* OsThH6 (R-3m), at 4 GPa: SevenNet-l3i5 (machine-learned potential) frequency of the lowest Γ-point optical mode (negative values denote imaginary frequencies) -172.3 cm^-1
* BeCs4As2 (R-3m), on the lattice of Cs4BeP2: r2SCAN+D3(BJ)-ATM frequency of the lowest Γ-point optical mode (negative values denote imaginary frequencies) 30.48 cm^-1, one-third of the trace of the high-frequency dielectric tensor 4.738, static refractive index n(0) averaged over directions 2.177
* BaSrO4 (Pmmm), 1 + 1 superlattice: r2SCAN+D3(BJ)-ATM theoretical VBM–CBM gap 2.19 eV
* Ti2Lu2O7 (C2/m), -3% uniaxial strain along [001]: r2SCAN meta-GGA frequency of the lowest Γ-point optical mode (negative values denote imaginary frequencies) 102.8 cm^-1
* LiBeP (P4/nmm), +1.5% uniaxial strain along [001]: PBEsol+D3(BJ) hole effective mass mh* harmonically averaged over directions 0.345 m_e, strain energy Es 0.949 meV per atom, applied uniaxial stress (σ > 0 for tension) 1.832 GPa
* RuNi3 (I4/mmm): HSE06 hybrid DFT (remark: doubtful: the cells may be in different spin or electronic states, so their differences needn't come from the stated change) frequency of the lowest Γ-point optical mode (negative values denote imaginary frequencies) 189.8 cm^-1
* NiAs-type NbS (P63/mmc): HSE06 hybrid DFT atomic volume 15.2 Å³/atom; vs measured: volume 15.42 Å³/atom (diffraction)
* Al2Cd2O5 (R3m): r2SCAN meta-GGA heat of formation -2.15 eV atom⁻¹